DFT results

SnWS5 (space group C2) by GGA-PBE (remark: doubtful: the gap is so narrow that the bands may be inverted) => hole mass (harmonic mean over directions) 0.248 m_e
CoNi$_2$Si$_6$ (space group P$\bar{3}$m1), -1.5% equibiaxial strain in (0001) by PET-OMat-S (machine-learned potential) => volume 12.9 Å³ per atom
AlP (space group Pa-3) by MACE-MPA-0 (machine-learned potential) => volume 19.3 Å³ per atom
Sn$_2$C$_3$Si$_3$ (space group P3m1), external pressure of 2 GPa by GGA-PBEsol => lattice constant a 3.466 Å, lattice constant c 11.60 Å, density 4.924 g/cm³, mean distance to the nearest neighbour 2.026 Å, mean distance from the C site to its 4 nearest neighbours 2.085 Å
SbNbH8 (space group Cmmm) by PET-MAD-S 1.6 (machine-learned potential) (remark: doubtful: it includes the strain energy of another functional's geometry) => energy of formation 0.40 eV per atom
Zr$_2$Ge$_2$TeO (space group P4mm), external pressure of 2.5 GPa by MACE-MPA-0 (machine-learned potential) => volume 18.3 Å³ per atom
TiO$_2$ (titanium dioxide) (space group Fd$\bar{3}$m), -1.5% equibiaxial strain in (001) by GFN1-xTB (tight binding) => volume 21.0 Å³ per atom [observed: unstrained TiO2 (P42/mnm): volume = 10.41 Å³/atom (diffraction)]
ScAg$_2$ (space group P6/mmm), external pressure of 3 GPa by r²SCAN => lowest optical phonon at the zone centre (negative if imaginary) 42.37 cm⁻¹
Ti3Ta5C4 (space group P3m1) by r²SCAN => lattice constant a 3.071 Å, lattice constant c 19.76 Å, density 11.28 g/cm³, mean distance to the nearest neighbour 2.291 Å, shortest distance from Ta to its first shell of neighbours 2.154 Å, longest distance from Ta to its first shell of neighbours 3.071 Å
GaB4N3As2 (space group Cm) by r2SCAN+D3(BJ) => mean distance from the Ga site to its 2 nearest neighbours 1.923 Å
HfSiC2 (space group P63mc), +1.5% biaxial strain in the (10-10) plane by GGA-PBEsol => volume 13.2 Å³ per atom
Hg$_4$Zn$_4$S$_5$Se$_3$ (space group Cm), uniaxial strain ∥ [100]: +1% by Stillinger-Weber (force field) => energy relative to the unstrained cell 0.514 meV/atom, uniaxial stress, positive in tension 0.697 GPa
rutile iron(II) fluoride, +2% equibiaxial strain in (001) by WC => largest spin moment on one atom 3.768 μB [observed: unstrained FeF2 (rutile, P42/mnm): ordered moment = 4.05 μB (powder, for Fe, neutron diffraction)]
Ti$_2$W$_2$C$_3$N (space group Fmm2) by MACE-MPA-0 (machine-learned potential) => shear modulus (Hill average) 132.3 GPa, Young's modulus (Hill average) 350.2 GPa, Poisson's ratio (Hill average) 0.324, longitudinal speed of sound in a polycrystal 7.005 km/s, transverse speed of sound in a polycrystal 3.577 km/s, elastic Debye temperature 548.2 K
Mg$_3$Ni$_3$As$_4$ (space group P$\bar{4}$3m) by PW91 (remark: doubtful) => density of states within about 0.2 eV of the Fermi level 0.518 states/eV per atom
Ni$_3$Au (space group Imm2), (010)-plane biaxial strain: +1.5%, cell clamped out of plane by GGA-PBEsol => net moment 0.41 μB per atom [observed: unstrained Ni0.75Au0.25 (alloy, Fm-3m): saturation moment per atom = 0.32 μB (quenched solid solution, from saturation magnetisation extrapolated to 0 K)]
MoCo9 (space group P-6m2), +1.6% biaxial strain in the (0001) plane by revPBE => density of states within about 0.2 eV of the Fermi level 0.943 states/eV per atom, spin polarisation near the Fermi level -48.08 %, largest spin moment on one atom 1.652 μB
ZrTiSi$_2$ (space group Pmmm), external pressure of 4 GPa by PET-OMat-S (machine-learned potential) => volume 15.9 Å³ per atom
LaSbIn$_2$O$_6$ (space group R32) by GGA-PBEsol => volume 13.7 Å³ per atom
HfZrO4 (space group C2/m), +1% biaxial strain in the (010) plane by MACE-MPA-0 (machine-learned potential) => volume 11.3 Å³ per atom
LiF (lithium fluoride) (space group Fm$\bar{3}$m) by GGA-PBE => volume 8.4 Å³ per atom [observed: volume = 8.17 Å³/atom (diffraction)]
W2SeTe3 (space group P3m1), -2.4% biaxial strain in the (0001) plane by HSE06@PBE => calculated band gap 1.11 eV
Ge$_3$Si$_3$N$_8$ (space group P31c), +1% equibiaxial strain in (0001) by GLLB-SC => calculated smallest direct gap 5.312 eV
MgAl$_2$N$_2$F$_2$ (space group F$\bar{4}$3m) by SevenNet-0 (machine-learned potential) => volume 11.5 Å³ per atom